- Sb2SeTe2, free-standing 2D crystal, in-plane εxx = εyy = +4.8%: PET-MAD-S 1.6 (machine-learned potential) (remark: without LO-TO splitting) highest-frequency Γ mode without LO–TO splitting 178 cm-1
- trigonal silicon diselenide (SiSe2) (P3_121, No. 152), (0001) biaxial strain, ε = -0.5%: PBE0 theoretical smallest direct gap 3.143 eV
- hexagonal HfNbNi6 (P-6m2, No. 187): MACE-MPA-0 (machine-learned potential) formation energy from the elements -0.40 eV/atom
- Au2BiAsO8 (C2): SCAN orientationally averaged effective hole mass (harmonic average) 4.059 m0
- Cd2InN (Cmcm), on the lattice of Zn2InN: PBE ⟨dNN⟩ 2.285 angstrom, mean distance between the cadmium site and the 2 closest atoms 2.129 angstrom
- AgBr (F-43m): PBEsol volume per atom 29.1 A^3/atom; vs experimental value: AgBr (Fm-3m): volume 24.04 Å³/atom (diffraction)
- Rb4PBr (P-6m2): PBEsol volume per atom 36.4 A^3/atom
- orthorhombic YIn2N3 (Immm, No. 71), (001) biaxial strain, ε = +0.8%: PBE volume per atom 13.7 A^3/atom
- tetragonal SrIn4 (I4/mmm, No. 139): PBEsol ħω_p (directional average) 4.168 eV, unscreened plasma energy in the basal plane 4.736 eV, intraband plasma energy for polarisation parallel to the c axis 2.692 eV, ρ0λ averaged over transport directions 27.73 10⁻¹⁶ Ω m², in-plane ρλ product 22.11 10⁻¹⁶ Ω m², c-axis resistivity–mean free path product 56.33 10⁻¹⁶ Ω m²
- monoclinic Ba2Sb2O5 (P2_1/c, No. 14), (001) biaxial strain, ε = -1%: r2SCAN energy relative to the unstrained structure 2.018 meV atom⁻¹, mean in-plane normal stress in the tension-positive convention -1.614 GPa
- hexagonal LiBa3N (P6_3/mmc, No. 194): MS2 (remark: doubtful: it includes the strain energy of another functional's geometry) formation energy from the elements -0.34 eV/atom
- tetragonal AlB3N4 (P-4m2, No. 115), (110) biaxial strain, ε = -3%: GFN1-xTB (tight binding) (remark: doubtful) CBM effective mass 2.36 m0